{"compound": "Ge3 Sn4", "space_group": "P1, no. 1", "system": "neutral Li(i), Ge-rich case, periodic cell with 28 atoms", "method": "DFT (r2SCAN)", "formation energy [eV]": -0.31}
{"compound": "As2 Hf1 Mg1", "space_group": "R3m, no. 160", "system": "Bi(As) (site 1 of 2), 1-in-32 replacement", "method": "r2SCAN+D3(BJ)", "density of states within about 0.4 eV of the Fermi level [states/eV per atom]": 0.208}
{"compound": "Ga1 Ge7 Ti4", "space_group": "C2, no. 5", "system": "Pb(Ge) (site 1 of 5), 1-in-28 replacement", "method": "DFT-PBEsol", "density of states within about 0.4 eV of the Fermi level [states/eV per atom]": 0.303}
{"compound": "Ag1 Al1", "space_group": "Fmm2, no. 42", "system": "Cu(Ag) (site 2 of 4), 1-in-12 replacement", "method": "hybrid DFT (HSE06)", "density of states within about 0.4 eV of the Fermi level [states/eV per atom]": 0.306}
{"compound": "Mo1 N2 Ta2 W1", "space_group": "P4mm, no. 99", "method": "LAK", "remark": "doubtful: it includes the strain energy of another functional's geometry", "energy of mixing from TaMoN and TaWN in the P4/nmm structure [meV/atom]": -2.151}
{"compound": "Mo5 N3 W1", "space_group": "P3m1, no. 156", "system": "neutral Mo(W), pure-element reservoirs, 36-atom supercell", "method": "PET-OMAD-S (machine-learned potential)", "formation energy [eV]": -0.28}
{"compound": "Ba2SnTe3", "space_group": "P-1", "system": "I substituting for Te (5-fold site), 1 in 18", "method": "DFT (r2SCAN)", "remark": "doubtful: a label or description may not fit the structure that was computed", "mean distance from the doped site to its nearest neighbour [Å]": 3.515}
{"compound": "C2 Ga1 Se1 Ti4", "space_group": "P-6m2, no. 187", "method": "rMS-RPBEl", "remark": "doubtful: it includes the strain energy of another functional's geometry", "formation energy [eV/atom]": -0.93}
{"compound": "(100) Au1 Sn1 surface", "space_group": "Pnma, no. 62", "system": "8.7 Å slab", "method": "DFT-PBEsol", "remark": "doubtful", "work function [eV]": 4.32}
{"compound": "Ba2 Ga1 In3 Mg4", "space_group": "P-4m2, no. 115", "system": "neutral B(i), pure-element reservoirs, 30-atom supercell", "method": "DFT-PBEsol", "remark": "doubtful: it relaxed to a cell whose proportions differ from the given one's by over 8%", "formation energy [eV]": 1.47}
{"compound": "(100) Ga1 N6 Sc3 Y2 surface", "space_group": "C2/m, no. 12", "system": "20.6 Å slab", "method": "vdW-DF2", "electron affinity [eV]": 3.09}
{"compound": "Nb1 Ni2 Pt2 Ta1", "space_group": "Pmm2, no. 25", "method": "optB88-vdW", "remark": "doubtful: it includes the strain energy of another functional's geometry", "energy of mixing from NbNiPt and TaNiPt in the Pmmn structure [meV/atom]": 1.856}
{"compound": "(110) Al4 Co2 Nb1 Ru3 surface", "space_group": "P4mm, no. 99", "system": "8.5 Å slab", "method": "hybrid DFT (HSE06)", "density of states within about 0.2 eV of the Fermi level [states/eV per atom]": 0.348}
{"compound": "(110) brannerite UTi2O6 surface", "system": "3.4 Å slab", "method": "DFT-PBEsol", "surface energy [J/m2]": 0.78}
{"compound": "wolframite-type MgWO4", "space_group": "P2/c", "method": "DD-RSH-CAM", "calculated widest gap near the Fermi level [eV]": 6.256, "calculated gap between filled and empty levels [eV]": 6.256, "expt.": "band gap 4.95 eV (77 K, excitation threshold of thermally stimulated luminescence)"}
{"compound": "(100) alpha-TiPd surface", "system": "11.3 Å slab", "method": "hybrid DFT (HSE06)", "work function [eV]": 4.03}